First-principles data

1. GaAlS3 in Cc: HSE06 theoretical energy band gap 3.40 eV
2. CaBi2S4 in C2/m: LDA formation energy from the elements -0.94 eV per atom
3. HfZr3Ru4Sb4 in P-43m: r2SCAN+SOC formation energy from the elements -0.65 eV per atom
4. KLuO2 in P63/mmc: GGA-PBEsol frequency of the lowest Γ-point optical mode (negative values denote imaginary frequencies) 40.91 cm-1, mean electronic dielectric constant ε∞ 3.747, static refractive index n(0) averaged over directions 1.936, birefringence (ne − no) -0.158
5. Zr2GaSb3 in P-4m2, sheared by +3.6% between the [100] and [001] axes: GGA-PBEsol (remark: without LO-TO splitting) highest Γ-point phonon frequency 210 cm-1
6. InGaV2O8 in C2/m: PET-OMAD-S (machine-learned potential) Hill-averaged shear modulus GH 48.81 GPa, Hill Young's modulus EH 123.8 GPa, highest Gamma-point phonon wavenumber of the calculated cell 933.1 cm-1, mixing energy relative to InVO4 and GaVO4 in the Cmcm structure 0.851 meV per atom, Poisson's ratio (Voigt–Reuss–Hill average) 0.268, longitudinal wave velocity of the polycrystalline aggregate 5.802 km s⁻¹
7. HfNb5 in C2/m: GGA-PBEsol (remark: without LO-TO splitting) highest Γ-point phonon frequency 189 cm-1
8. LiHf2Ti in P4/mmm: HSE06 cell volume per atom 20.0 A^3/atom
9. Cu3Au-type TiPt3, under uniaxial strain of +1% in the [111] direction: LAK cell volume per atom 15.7 A^3/atom; vs measured: unstrained TiPt3 (Pm-3m): volume 14.80 Å³/atom (diffraction)
10. ordered NiS0.5Te0.5 in P-4m2, in the Cu2STe lattice: r²SCAN (remark: without LO-TO splitting) highest Γ-point phonon frequency 310 cm-1
11. Ca2PdAu in Fm-3m, biaxially strained by +1% in the (110) plane: PET-OMat-S (machine-learned potential) frequency of the lowest Γ-point optical mode (negative values denote imaginary frequencies) 41.88 cm-1
12. MgIn2ZnF6 in Fm-3m: LDA hole effective mass (harmonic mean over directions) 1.375 m0
13. Ca3S2Se in P-3m1: LDA average electron effective mass 0.40 m0
14. In4Al3Sb3As4 in R3m: r²SCAN elastic modulus C44 25.66 GPa, Poisson's ratio (Voigt–Reuss–Hill average) 0.276, HV (empirical estimate) 4.410 GPa, longitudinal wave velocity of the polycrystalline aggregate 4.358 km s⁻¹, polycrystalline transverse sound velocity 2.423 km s⁻¹, Debye temperature (elastic) 262.3 K
15. RbLiZnO2 in P3m1, in the KLiZnO2 lattice: HSE06 theoretical energy band gap 3.77 eV
16. AlB2P3 in P3m1, in the AlB2As3 lattice: HSE06 (remark: without LO-TO splitting) highest Γ-point phonon frequency 695 cm-1
17. CdMg2O3 in P3m1: r²SCAN static relative permittivity 7.0
18. Li3SbS3Te in R3m: GGA-PBEsol (remark: without LO-TO splitting) highest Γ-point phonon frequency 416 cm-1
19. L12 MnPt3 in Pm-3m, +1.6% biaxial strain in the (110) plane: r2SCAN+rVV10 electronic DOS in a window of about ±0.2 eV centered on the Fermi energy 0.733 states/eV per atom, average band velocity magnitude at EF 4.611 10⁵ m/s, spin polarisation near the Fermi level 19.40 %, largest local magnetic moment (spin contribution) 4.064 Bohr magnetons; vs measured: unstrained MnPt3 (Pm-3m): ordered moment 3.72 μB (for Mn, Mn site, incompletely ordered alloy, polarized neutron diffraction)
20. PdNiCl6 in R-3: mBEEF (remark: not the ground state; doubtful: it includes the strain energy of another functional's geometry) formation energy from the elements -0.60 eV per atom
21. ScTiInAl in I4/mmm, in the ZrScInAl lattice: WC electronic DOS in a window of about ±0.2 eV centered on the Fermi energy 0.723 states/eV per atom, spin polarisation near the Fermi level 4.54 %, largest local magnetic moment (spin contribution) 0.937 Bohr magnetons
22. ZrSn2S2Se4 in C2/m, at p = 2 GPa: rVV10 cell volume per atom 24.5 A^3/atom
23. Y2ZrScP2 in Immm, +1.6% biaxial strain in the (001) plane, other dimensions held: HSE06 theoretical energy band gap 0.00 eV
24. CuScSn in P63mc: r2SCAN-L electronic DOS in a window of about ±0.2 eV centered on the Fermi energy 0.186 states/eV per atom